Compound; Symmetry; Case; Method; Volume per atom [Å³/atom]; measured
Tm2TeO6; P-31m; -; r2SCAN+rVV10; 14.6; -
cubic PtK2Br6; -; -; DFT (PBE); 32.9; volume 30.80 Å³/atom (diffraction)
Ca2ThBr6; P3m1; -; rev-vdW-DF2; 31.3; -
AuPbI7; C2/c; -; DFT (PBE); 96.4; -
PdRuPu2; P4/mmm; -; DFT (PBE); 20.6; -
Li2MgS2; P-4m2; -; HSE06 hybrid DFT; 18.1; -
TiNF; Pbcm; -; HSE06 hybrid DFT; 10.4; -
Fe2CaSi2; I4/mmm; -; DFT (PBE); 15.4; -
V4Cr2C3H3; C2/m; spin polarisation off; r2SCAN meta-GGA; 8.0; -
Fe2Sr7Se10; C2/m; -; r2SCAN meta-GGA; 29.1; -
LiN3; R-3m; -; r2SCAN meta-GGA; 10.9; -
In2AgPtMg2; F222; -; DFT (PBE); 20.8; -
KH2PO4; Fdd2; -; DFT (PBE); 12.9; volume 11.85 Å³/atom (diffraction)
Zn2Li5Cs2Cl11; C2; -; r2SCAN meta-GGA; 27.3; -
Ac2MgZn3Ge4; P-4m2; -; r2SCAN+rVV10; 21.4; -
Cr2S2Cl; Pnma; -; r2SCAN meta-GGA; 18.8; -